Computed values

With PBE+D3(BJ), we obtain for Ag2FCl in P4/mmm a volume of 18.2 Å³ per atom.
With DFT (PBE), we obtain for a sheet of Pt4SeS7 (remark: doubtful) an ionization potential of 6.32 eV.
With DFT (PBE), we obtain for Al4AsSb3 in P-4m2 (remark: doubtful) a static dielectric constant of 13.5.
Calculations on Na6ZnSb2 in C2/m with DFT (PBE) yield a density of states within about 0.2 eV of the Fermi level of 0.268 states/eV per atom.
With DFT (PBE), we obtain for NbAg in P-6m2 a density of states within about 0.2 eV of the Fermi level of 0.806 states/eV per atom and a mean Fermi velocity of 5.497 10⁵ m/s.
Calculations on ordered MgGe0.5Si0.5O3 in R3 with DFT (LDA) yield a hole mass (harmonic mean over directions) of 2.173 m_e.
With PBE+U, we obtain for Cr3SbF12 in Im-3m a net magnetic moment of 0.19 μB per atom.
With SCAN, we obtain for MnFe2Pd3 in P4/mmm (+4.5% shear deformation between [001] and [100]) a density of states within about 0.2 eV of the Fermi level of 0.617 states/eV per atom, a spin polarisation near the Fermi level of -60.66 % and a largest spin moment on one atom of 4.047 μB.
Calculations on ordered Sn0.25Ge0.25Si0.5O2 in Imm2 (uniaxially strained by +0.5% along [010]) with DFT (PBEsol) yield a volume of 9.4 Å³ per atom.
With DFT (r2SCAN), we obtain for LaZn2Si2 in Imm2 a density of states within about 0.2 eV of the Fermi level of 0.245 states/eV per atom.
Calculations on ordered Ge0.5Si2.5N4 in R-3m with PBEsol+D3(BJ) yield a mean electronic relative permittivity of 5.534, a long-wavelength refractive index (mean over directions) of 2.352 and a birefringence (extraordinary less ordinary index) of 0.023.
Calculations on CsRb2CoF6 in P-1 with DFT (r2SCAN) yield a largest spin moment on one atom of 3.240 μB.
Calculations on Hg3S2Se in I-4m2 with Stillinger-Weber (force field) (remark: without LO-TO splitting) yield a highest zone-center phonon frequency of 343 cm⁻¹.
With MACE-MPA-0 (machine-learned potential), we obtain for K2Sb2HfS6 in P-3 a volume of 28.0 Å³ per atom.
Experiment gives MoTe2 (P63/mmc) a smallest direct gap of 1.06 eV (roughly, as the A exciton's energy, at an unstated temperature, by spectroscopic ellipsometry, on exfoliated multilayer flakes). Calculations on 2H-MoTe2 in P63/mmc (-1% biaxial strain in the (0001) plane) with HSE06@PBE yield a theoretical smallest direct gap of 1.542 eV.
With DFT (PBE), we obtain for ZrTi2N3 in Immm a longest distance from Zr to its first shell of neighbours of 2.241 Å.